Calculated properties

Crystal  Space group  Case  experiment  Theory  Remark  Conduction-band effective mass [m₀]
TiSiO4  F-43m  -  -  GGA-PBEsol  -  3.62
3C-SiC  F-43m  -3.6% biaxial strain in the (001) plane  unstrained SiC (zincblende, F-43m): electron mass = 0.31 m_e  GGA-PBEsol  -  0.29
wurtzite CdS  P6₃mc, no. 186  at p = 1.5 GPa  CdS (wurtzite, P63mc) at ambient pressure: electron mass = 0.205 m_e (single crystal, exciton magneto-absorption)  DFT-LDA  -  0.12
wurtzite ZnS  -  at p = 10 GPa  ZnS (P63mc) at ambient pressure: electron mass = 0.28 m_e (experimental value quoted from Madelung's 1992 compilation)  GGA-PBEsol  -  0.19
K₂PdBr₄  P4/mmm, no. 123  -  -  DFT-LDA  -  0.64
HfSiC₂  R3m, no. 160  ε_[0001] = +2%, uniaxial  -  DFT-LDA  doubtful  0.60
rock-salt SrO  Fm-3m  +2.25% biaxial strain in the (001) plane, other dimensions held  unstrained SrO (Fm-3m): electron mass = 0.77 m_e (polaron, Hall mobility)  GGA-PBEsol  -  0.52
YInN₂  R3̄m, no. 166  -  -  DFT-LDA  -  0.33
rhombohedral LaGaO₃  -  -  -  GGA-PBEsol  -  0.50
GaAl₂BN₄  I4̄2m, no. 121  (100) in-plane biaxial strain of -0.8%  -  rVV10  -  0.40
cubic BAs  F-43m  +1.6% biaxial strain in the (111) plane  -  BLYP  -  0.32
ordered Ge₀.₂₅Si₀.₇₅  P3m1, no. 156  (0001) in-plane biaxial strain of -0.8%  -  GGA-PBEsol  doubtful: the gap is so narrow that the bands may be inverted  0.27
ceria (CeO₂)  -  under biaxial strain of +2.25% in the (001) plane, other dimensions fixed  -  DFT-LDA  doubtful  3.56
LiAgCl₂  P4/mmm, no. 123  -  -  r2SCAN+D3(BJ)  -  0.32
anatase TiO₂  -  at p = 7.5 GPa  TiO2 (anatase, I41/amd) at ambient pressure: electron mass = 1 m_e (approximate)  GGA-PBEsol  -  0.52
alpha-Li₃Sb  -  -  -  PBE+D3(BJ)  -  0.26
BN  F4̄3m, no. 216  (111) in-plane biaxial strain of +0.5%  -  PW91  -  0.39
PbTiO₃  P4mm, no. 99  -  -  DFT-LDA  doubtful  0.78
antifluorite Rb2S  Fm-3m  -  -  GGA-PBEsol  -  0.33
ferroelectric LiNbO₃  -  at p = 8 GPa  -  GGA-PBEsol  -  1.05
Cu₃Sc₂GaO₆  C2/m, no. 12  -  -  DFT-LDA  doubtful  0.96
ZrO2  P42/nmc  +3% uniaxial strain along [110]  -  GGA-PBEsol  -  0.73
BeZn₂S₃  P3m1, no. 156  under biaxial strain of +3% in the (101̄0) plane, other dimensions fixed  -  GGA-PBEsol  -  0.20
hexagonal K₃Sb  -  -  -  GGA-PBEsol  -  0.11
ZnAl₂S₄  Fd3̄m, no. 227  -  -  r²SCAN  -  0.39
NaGaTe₂  I4̄2d, no. 122  -  -  PBEsol+D3(BJ)  -  0.19
NaSbF₆  Fm3̄m, no. 225  -  -  DFT-LDA  -  0.83
YScGaN₃  P3m1, no. 156  under biaxial strain of -2.25% in the (0001) plane, other dimensions fixed  -  rVV10  -  0.35
CdGeN₂  R3̄m, no. 166  same cell size and shape as ZnGeN₂  -  GGA-PBEsol  doubtful  0.71
zinc-blende GaAs  F-43m  -  electron mass = 0.067 m_e (zinc blende, 0 K)  GGA-PBE  -  0.02
rhombohedral Al₄C₃  R3̄m, no. 166  at p = 10 GPa  -  GGA-PBE  -  0.35
ordered Sc₀.₅In₀.₅N  R3m, no. 160  -  -  DFT-LDA  -  0.21